PdAg2Cu3Sn6 in P3m1 | PBEsol | volume 20 Å³/atom
Al3P2As in C2/c | GFN1-xTB (tight binding) | volume 17 Å³/atom
CdZn4Se5 in I4/mmm | r²SCAN | volume 20 Å³/atom
Ti₂TaGe₃ in Cmmm, #65 | r²SCAN | volume 16 Å³/atom
Ta₂MoAl₈Ni in P3m1, #156 | PET-OMat-S (machine-learned potential) | volume 15 Å³/atom
Rb₂SnH₅F in I4mm, #107, +0.75% uniaxial strain along [100] | PET-OMat-S (machine-learned potential) | volume 19 Å³/atom
Hf2Zr2NbS10 in P3m1, +1% biaxial strain in the (0001) plane | r²SCAN+D3(BJ) | volume 22 Å³/atom
KAu₂P in I4̄2d, #122, -0.75% biaxial strain in the (001) plane | HSE06 (remark: doubtful) | volume 31 Å³/atom
TiS (titanium(II) sulfide) in P6₃/mmc, #194, at 3 GPa | PBEsol | volume 14 Å³/atom; vs expt.: TiS (P63/mmc) at ambient pressure: volume 15.18 Å³/atom (diffraction)
Ti₃Se₄ in C2/m, #12, at 6 GPa | MACE-MPA-0 (machine-learned potential) | volume 19 Å³/atom
Al₂O₃ (aluminum oxide) in P6₃/mmc, #194 | HSE06 | volume 9 Å³/atom; vs expt.: Al2O3 (R-3c): volume 8.47 Å³/atom (diffraction)
CeFeGe₂ in Cmcm, #63 | PET-OMat-S (machine-learned potential) | volume 19 Å³/atom
MgLa₂SiO₆ in R3̄, #148, -2.4% biaxial strain in the (0001) plane | r²SCAN | volume 11 Å³/atom
Mg3Al2P4 in C2/c | PBEsol | volume 20 Å³/atom
Ir₅Pt₃Ni₂ in Cm, #8, Cm order with 55% unlike pairs | r²SCAN | volume 14 Å³/atom
HfFe₂Ge in Fm3̄m, #225 | LDA | volume 13 Å³/atom
ordered Mg₀.₂₅Hg₀.₂₅Zn₀.₅Te in Aem2, #39 | HSE06 | volume 32 Å³/atom
Ge₂CdBi₂ in I4/mmm, #139 | PET-OMAD-S (machine-learned potential) | volume 25 Å³/atom
CoPd₄In₃ in P2/m, #10, -0.8% biaxial strain in the (001) plane | r²SCAN | volume 16 Å³/atom
gamma-indium monoselenide, -2.4% biaxial strain in the (10-10) plane | rev-vdW-DF2 | volume 29 Å³/atom
rutile stannic oxide in P4₂/mnm, #136, +1.6% uniaxial strain along [110] | rVV10 | volume 13 Å³/atom; vs expt.: unstrained SnO2 (P42/mnm): volume 11.97 Å³/atom (diffraction)
Sr3V2O8 in R-3m, +1.5% biaxial strain in the (0001) plane | r²SCAN | volume 14 Å³/atom; vs expt.: unstrained Sr3V2O8 (R-3m): volume 14.10 Å³/atom (diffraction)
TiSTe in P3m1, #156 | r²SCAN+D3(BJ) | volume 23 Å³/atom
Mn₄CuTe₈ in F4̄3m, #216 | r²SCAN | volume 27 Å³/atom
Si₃Nb₂C₂N₃ in R3m, #160, at 16 GPa | PBEsol | volume 9 Å³/atom
Lu6Cu2ZnAg3 in I4mm | HSE06 | volume 22 Å³/atom
Ni₅Si in P6̄2m, #189 | mBEEF | volume 10 Å³/atom
LiIr2CuO6 in R3 | mBEEF | volume 10 Å³/atom
TlCrIO₆ in C2, #5, spins parallel | r²SCAN | volume 15 Å³/atom
ordered Ta₀.₇₅Nb₀.₂₅Ru in I4/mmm, #139, -0.8% uniaxial strain along [110] | PBEsol | volume 15 Å³/atom
TiSOCl₆ in P1̄, #2, -1% biaxial strain in the (001) plane | PET-OMAD-S+D3(BJ) (machine-learned potential) | volume 22 Å³/atom
C₆H₃F₅O₃Se in P1̄, #2, at 1 GPa | HSE06+D3(BJ) | volume 11 Å³/atom